Simulation summary

Task: estimate the DFT-r2SCAN result for Ru₃IrTe₈ [P2/m].
Answer: magnetic moment 0.00 μB/atom

Q: What does DFT-r2SCAN give for Ni₈PtBe₃Si₄ [Pm-3m]?
A: The magnetic moment is 0.00 μB/atom.

Task: estimate the DFT-r2SCAN result for BiSeCl [Pnma].
Answer: magnetic moment 0.00 μB/atom

Experimentally, CoV2O6 (C2/m) has a saturation moment per atom of 0.5 μB (powder, in a saturating field, 2 K, SQUID-VSM).
Q: What does r2SCAN+U+rVV10 give for brannerite-type CoV₂O₆?
A: The magnetic moment is 0.00 μB/atom.

Q: What does DFT-r2SCAN give for Zr₃₅TaReAl₁₇C₁₈ [P3m1] (remark: the magnetic order is undecided)?
A: The magnetic moment is 0.01 μB/atom.

Task: estimate the DFT-r2SCAN result for CsZr₈Ga₂Si₄As₂ [Cmmm].
Answer: magnetic moment 0.00 μB/atom

Task: estimate the DFT-r2SCAN result for Ni₁₀Ir₅OsTe₃₂ [C2].
Answer: magnetic moment 0.00 μB/atom

Q: What does DFT-r2SCAN give for LiSr₄B₃N₆ [Im-3m]?
A: The magnetic moment is 0.00 μB/atom.

Task: estimate the DFT-r2SCAN result for Zr₃PdBi₇ [Pnma].
Answer: magnetic moment 0.00 μB/atom

Task: estimate the DFT-r2SCAN result for RbIn31 [I4/mmm].
Answer: magnetic moment 0.00 μB/atom

Q: What does r2SCAN+rVV10 give for MgZnO₂ [Pmc2₁]?
A: The magnetic moment is 0.00 μB/atom.

Task: estimate the rev-vdW-DF2 result for Pt₃(NH₃)₂(As₂)₃ [P2₁/c].
Answer: magnetic moment 0.00 μB/atom

Q: What does DFT-r2SCAN give for CaZr₃N₃H [Pm-3m] (remark: the magnetic order is undecided)?
A: The magnetic moment is 0.13 μB/atom.

Task: estimate the DFT-r2SCAN result for KBaB3O6 [P6322].
Answer: magnetic moment 0.00 μB/atom

Q: What does r2SCAN+rVV10 give for NiAuZn [P4mm]?
A: The magnetic moment is 0.00 μB/atom.

Q: What does DFT-r2SCAN give for LiAlGe2N4 [Pc]?
A: The magnetic moment is 0.00 μB/atom.